Simulation summary

CdHgBr2I2 [Pmm2] by PBE+D3(BJ) -> relative permittivity ε_r (electronic contribution, averaged over directions) 4.911, isotropically averaged refractive index n(λ → ∞) 2.216
GaAl3As4 [Amm2], -1.5% uniaxial strain along [100] by PBEsol (remark: doubtful: the k-mesh, or the interpolation on it, may be too coarse) -> relative permittivity ε_r (electronic contribution, averaged over directions) 10.43
cubic Ca3PCl3 by PBE -> relative permittivity ε_r (electronic contribution, averaged over directions) 4.519, isotropically averaged refractive index n(λ → ∞) 2.126, birefringence Δn (n_e − n_o) 0.000
YIn2N3 [P-3m1] by LDA (remark: doubtful) -> relative permittivity ε_r (electronic contribution, averaged over directions) 9.415, isotropically averaged refractive index n(λ → ∞) 3.068
InGaAlP3 [Imm2], under biaxial strain of +3% in the (001) plane, other dimensions fixed by PBEsol (remark: doubtful) -> relative permittivity ε_r (electronic contribution, averaged over directions) 10.52, isotropically averaged refractive index n(λ → ∞) 3.244
TiSnS4 [I-4], +3% [001] uniaxial strain, lateral dimensions fixed by LDA (remark: doubtful) -> relative permittivity ε_r (electronic contribution, averaged over directions) 8.011
Sn2ZrTiO4S2 [I4mm] by LDA (remark: doubtful) -> relative permittivity ε_r (electronic contribution, averaged over directions) 10.02
Na2FI [R-3m] by r2SCAN -> relative permittivity ε_r (electronic contribution, averaged over directions) 2.797
ZrGeO4 [Cmmm], +3% strain applied along the [100] axis by PBEsol (remark: doubtful) -> relative permittivity ε_r (electronic contribution, averaged over directions) 4.992, isotropically averaged refractive index n(λ → ∞) 2.234
MgZn2O3 [P3m1], at 4 GPa by PBEsol (remark: doubtful) -> relative permittivity ε_r (electronic contribution, averaged over directions) 4.278, isotropically averaged refractive index n(λ → ∞) 2.068
rutile TiO2 by PBEsol -> relative permittivity ε_r (electronic contribution, averaged over directions) 7.950, isotropically averaged refractive index n(λ → ∞) 2.820; vs experiment: electronic permittivity 7.3 (rutile, square of refractive index), refractive index 2.903 (rutile, at 589 nm, higher of two principal indices)
Mg2ZnO3 [P-3m1] by PBE+D3(BJ) -> relative permittivity ε_r (electronic contribution, averaged over directions) 3.665, isotropically averaged refractive index n(λ → ∞) 1.914, birefringence Δn (n_e − n_o) -0.018
B2 CsCl by PBE+D4 -> relative permittivity ε_r (electronic contribution, averaged over directions) 2.929; vs experiment: electronic permittivity 2.6
YAlO3 [R-3c] by PBE -> relative permittivity ε_r (electronic contribution, averaged over directions) 4.232; vs experiment: YAlO3 (orthorhombic distorted perovskite (Pbnm), Pnma): electronic permittivity 3.677 (single crystal, along a, 300 K, spectroscopic ellipsometry)
GaP [R-3m] by PBEsol (remark: doubtful) -> relative permittivity ε_r (electronic contribution, averaged over directions) 12.63, isotropically averaged refractive index n(λ → ∞) 3.554; vs experiment: GaP (F-43m): refractive index 3.3 (at 650 nm); GaP (zincblende, F-43m): electronic permittivity 9.11 (300 K, derived from refractive index data)
MgZn3O4 [P3m1], +3% strain applied along the [0001] axis by PBEsol (remark: doubtful) -> relative permittivity ε_r (electronic contribution, averaged over directions) 4.567